DFT results

Within r2SCAN0, BiFeO3 (space group P4mm) is found to have a largest local spin magnetic moment μ<sub>spin</sub> of 4.167 Bohr magnetons and a median photon energy of the optical transitions of 8.964 eV. In experiments on BiFeO3 (rhombohedrally distorted perovskite, R3c), the ordered moment is 4.11 μB (single crystal, for Fe). Nb<sub>2</sub>Rh<sub>2</sub>InSb (space group I-42d, No. 122) was studied in r2SCAN meta-GGA, where its harmonic average of the effective mass of holes over crystal directions equals 0.295 mₑ, its Voigt–Reuss–Hill shear modulus equals 67.34 GPa, its Young's modulus E in the Hill approximation equals 178.1 GPa, its c<sub>11</sub> equals 253.4 GPa and its c<sub>12</sub> equals 123.7 GPa. Within r2SCAN meta-GGA, CaNbVO<sub>6</sub> (space group Cm, No. 8) is found to have a volume of 13 A^3/atom. Within r2SCAN meta-GGA, Rb2AgCrI6 (space group P-3m1) (no spin) is found to have an energy relative to the FM-initialized state of 2939 meV per Cr atom. Within r2SCAN meta-GGA, ScHfNO<sub>2</sub> (space group I2<sub>1</sub>2<sub>1</sub>2<sub>1</sub>, No. 24) (+2% biaxial strain parallel to (001)) is found to have a volume of 12 A^3/atom. luzonite Cu<sub>3</sub>AsS<sub>4</sub> (at 6 GPa) was studied in r2SCAN meta-GGA, where its theoretical energy band gap equals 0.2 eV. Measurements on Cu3AsS4 (I-42m) at ambient pressure find a band gap of 1.2 eV. Within mBJ, Sr<sub>4</sub>Ga<sub>6</sub>O<sub>12</sub>S (space group I-43m, No. 217) is found to have a conduction-band effective mass of 0.54 mₑ. K<sub>3</sub>Li<sub>2</sub>Nb<sub>5</sub>O<sub>15</sub> (space group P4/mbm, No. 127) (+3% biaxial strain parallel to (110)) was studied in HSE06 hybrid DFT, where its theoretical energy band gap equals 2.9 eV. In experiments on unstrained K3Li2Nb5O15 (P4bm), the band gap is 3.2 eV (298 K). CsIn3 (space group I-4m2) (-1% uniaxial strain along [001]) was studied in r2SCAN meta-GGA, where its theoretical direct band gap equals 0.328 eV. A free-standing 2D crystal of ScGeBiTe<sub>4</sub> (in-plane strain: +3%, biaxial) was studied in HSEsol (remark: doubtful), where its ionization potential (IP) equals 6.3 eV. Ti<sub>4</sub>RuCo<sub>4</sub>Ni (space group P4/mmm, No. 123) (+1.5% biaxial strain parallel to (001)) was studied in DFT (PBEsol), where its DOS within ~0.2 eV of E<sub>F</sub> equals 0.955 states/eV per atom, its strain energy equals 6.262 meV per atom and its direction-averaged in-plane stress σ<sub>ip</sub> (positive for tension) equals 5.905 GPa. YRu3AlSn (space group P6/mmm) was studied in HSE06 hybrid DFT (remark: doubtful: it includes the strain energy of another functional's geometry), where its configurational energy (P-6m2 ordering taken as zero) equals -8.938 meV per atom.